First-principles data

At the DFT-r2SCAN level, a neutral vacant Ba site in BaTeSe2 (C2/c, monoclinic) (32-atom supercell) shows a computed largest energy gap near the Fermi level of 0.727 eV and a computed gap between the highest occupied and lowest unoccupied levels of 0.000 eV.
According to HISS, a neutral vacant Se site (site 3 of 3) in SnGeSSe3 (C2/m, monoclinic) (24-atom supercell) has a computed largest energy gap near the Fermi level of 0.491 eV and a computed gap between the highest occupied and lowest unoccupied levels of 0.491 eV.
At the DD-r2SCANH level, a Bi substitutional on Ba in Ba2LaTaO6 (barium lanthanum tantalum oxide) (R-3, rhombohedral) (substituted fraction x = 1/6) (remark: doubtful) shows a computed largest energy gap near the Fermi level of 2.517 eV.
According to r2SCAN+rVV10, a neutral vacant In site (site 2 of 5) in In5GaP3As3 (Pm, monoclinic) (24-atom supercell) has a computed largest energy gap near the Fermi level of 0.465 eV and a computed gap between the highest occupied and lowest unoccupied levels of 0.000 eV.
At the mTASK level, a Ru substitutional on Ge in pyrite-type GeN2 (Pa-3, cubic) (substituted fraction x = 1/16) shows a computed largest energy gap near the Fermi level of 2.704 eV and a computed gap between the highest occupied and lowest unoccupied levels of 0.195 eV.
At the DFT-r2SCAN level, a neutral vacant Na site in K2NaBP2 (C2/m, monoclinic) (36-atom supercell) shows a computed largest energy gap near the Fermi level of 2.241 eV and a computed gap between the highest occupied and lowest unoccupied levels of 0.000 eV.
At the DFT-HSE06 level, GaAl5P4As2 (P3m1, trigonal) shows a computed largest energy gap near the Fermi level of 1.835 eV and a computed gap between the highest occupied and lowest unoccupied levels of 1.835 eV.
According to GW (G₀W₀@r2SCAN), a Mn substitutional on Ga (site 1 of 2) in α′-gallium(III) sulfide (Cc, monoclinic) (substituted fraction x = 1/24) has a computed largest energy gap near the Fermi level of 2.217 eV. Experiment gives undoped Ga2S3 (α, monoclinic, Cc) an optical gap of 3.44 eV.
According to DFT-HSE06, a Cu substitutional on Ta in fergusonite yttrium tantalate (C2/c, monoclinic) (x_Cu = 12.5%) (remark: doubtful: a hybrid seldom loses a moment, so this one has probably kept a false state from its start) has a computed largest energy gap near the Fermi level of 2.679 eV, a computed gap between the highest occupied and lowest unoccupied levels of 1.825 eV, a net spin magnetisation per cell of 0.000 Bohr magnetons and a largest local spin magnetic moment μ_spin of 1.014 Bohr magnetons. In experiments on undoped YTaO4 (C2/c), the optical gap is 5.0 eV (single crystal, absorption edge from Tauc plots of polarized transmittance).
According to HISS, an I substitutional on Se in a sheet of vanadium diselenide (x_I = 4.17%) (remark: doubtful) has a computed largest energy gap near the Fermi level of 0.865 eV and a computed gap between the highest occupied and lowest unoccupied levels of 0.865 eV.
According to DFT-HSE06, Si substituting for Al (next to 2 P and 2 Sb) in Al3P2Sb (I-4m2) (1 in 15) has a computed largest energy gap near the Fermi level of 1.403 eV and a computed gap between the highest occupied and lowest unoccupied levels of 0.000 eV.
According to DFT-HSE06, a neutral Zn-on-Mg antisite defect in MgZn3O4 (magnesium zinc oxide) (Cmmm, orthorhombic) (32-atom supercell) has a computed largest energy gap near the Fermi level of 3.001 eV and a computed gap between the highest occupied and lowest unoccupied levels of 3.001 eV. In the lab, MgZn3O4 (alloy, P63mc) shows a band gap of 3.83 eV (film, optical absorption).
According to DFT-HSE06, Cd substituting for Sc (site 3 of 3) in Sc5AlN6 (P-3m1) (1 in 20) has a computed largest energy gap near the Fermi level of 1.343 eV and a computed gap between the highest occupied and lowest unoccupied levels of 0.000 eV.
According to DFT-HSE06, a neutral vacant S site (site 2 of 3) in W3MoS6Se2 (P-6m2, hexagonal) (36-atom supercell) has a computed largest energy gap near the Fermi level of 0.503 eV and a computed gap between the highest occupied and lowest unoccupied levels of 0.503 eV.
According to DFT-HSE06, a Zn substitutional on Cu in La3CuSnS7 (lanthanum copper tin sulfide) (P63, hexagonal) (substituted fraction x = 1/4) has a computed largest energy gap near the Fermi level of 2.213 eV and a computed gap between the highest occupied and lowest unoccupied levels of 0.000 eV.
According to DFT-HSE06, an As substitutional on Hg in orthorhombic mercuric oxide (substituted fraction x = 1/16) has a computed largest energy gap near the Fermi level of 1.406 eV and a computed gap between the highest occupied and lowest unoccupied levels of 0.000 eV. When undoped HgO (Pnma) is measured, the band gap is 1.9 eV (powder).
At the DFT-HSE06 level, MgZn7S5Se3 (P3m1) shows a computed largest energy gap near the Fermi level of 2.702 eV and a computed gap between the highest occupied and lowest unoccupied levels of 2.702 eV.
At the DFT-HSE06 level, Sb substituting for Te (next to 2 Cd and 2 Hg) in Cd2HgZnTe4 (Amm2) (1 in 16) shows a computed largest energy gap near the Fermi level of 0.782 eV and a computed gap between the highest occupied and lowest unoccupied levels of 0.000 eV.
According to HISS, a neutral vacant Pd site in SrPdTe (strontium palladium telluride) (P63/mmc, hexagonal) (24-atom supercell) has a computed largest energy gap near the Fermi level of 1.077 eV and a computed gap between the highest occupied and lowest unoccupied levels of 1.077 eV.
At the DFT-HSE06 level, a neutral Cd-on-Zn antisite defect in CdZnO2 (cadmium zinc oxide) (P-4m2, tetragonal) (32-atom supercell) shows a computed largest energy gap near the Fermi level of 1.385 eV and a computed gap between the highest occupied and lowest unoccupied levels of 1.385 eV.
At the DFT-HSE06 level, a neutral Ag vacancy in Sr2Ag2ZrS5 (C2/m) (30-atom cell) shows a computed largest energy gap near the Fermi level of 1.130 eV and a computed gap between the highest occupied and lowest unoccupied levels of 0.000 eV.
According to DFT-HSE06, a neutral vacant Se site (site 5 of 6) in Cd5ZnSe6 (cadmium zinc selenide) (P1, triclinic) (24-atom supercell) has a computed largest energy gap near the Fermi level of 1.834 eV and a computed gap between the highest occupied and lowest unoccupied levels of 1.834 eV.
According to PBEsol+SOC, MgMoN2 (magnesium molybdenum nitride) (P63/mmc, hexagonal) has a computed largest energy gap near the Fermi level of 0.730 eV and a computed gap between the highest occupied and lowest unoccupied levels of 0.730 eV.
At the HSE06+D3(BJ) level, a Cd substitutional on Ga in In5GaTeSe5 (P3m1, trigonal) (substituted fraction x = 1/4) shows a computed largest energy gap near the Fermi level of 0.623 eV, a computed gap between the highest occupied and lowest unoccupied levels of 0.000 eV, a net spin magnetisation per cell of 1 Bohr magnetons and a largest local spin magnetic moment μ_spin of 0.111 Bohr magnetons.